{"compound": "In2YCsI4Br2", "space_group": "P1", "method": "DFT-r2SCAN", "static ε_r": 12}
{"compound": "brookite titanium dioxide", "method": "DFT-r2SCAN", "static ε_r": 62, "expt.": "static permittivity = 80 (brookite, natural mineral sample)"}
{"compound": "ScAsO4", "space_group": "P2/c", "method": "DFT-r2SCAN", "static ε_r": 18}
{"compound": "Ca4Se2BrCl3", "space_group": "Cm", "method": "DFT-r2SCAN", "static ε_r": 7}
{"compound": "AgPN2", "space_group": "I-42d", "system": "pressure: 16 GPa", "method": "DFT-r2SCAN", "static ε_r": 10}
{"compound": "CaNb2O6", "space_group": "C2/m", "system": "-1% biaxial strain in the (001) plane", "method": "DFT-PBEsol", "static ε_r": 15, "expt.": "unstrained CaNb2O6 (Pbcn): static permittivity = 22.8 (298 K, component 11, at 5-500 kHz)"}
{"compound": "Zn5S2SeTe2", "space_group": "Cm", "method": "DFT-r2SCAN", "static ε_r": 10}
{"compound": "rutile germanium dioxide", "space_group": "P42/mnm", "system": "+1.8% shear deformation between [001] and [100]", "method": "SOGGA", "static ε_r": 14, "expt.": "unstrained GeO2 (P42/mnm): static permittivity = 14.5 (single crystal, in the basal plane, infrared reflectance)"}
{"compound": "GaAlS2Se", "space_group": "Cm", "system": "+0.5% biaxial strain in the (100) plane", "method": "DFT-r2SCAN", "static ε_r": 8}
{"compound": "SnSr6O8", "space_group": "Fm-3m", "method": "DFT-r2SCAN", "static ε_r": 12}
{"compound": "Ta2AlLaO8", "space_group": "Imm2", "method": "DFT-PBEsol", "static ε_r": 36}
{"compound": "delafossite copper gallium oxide", "space_group": "R-3m", "system": "+1.6% uniaxial strain parallel to [0001]", "method": "DFT-r2SCAN", "static ε_r": 10}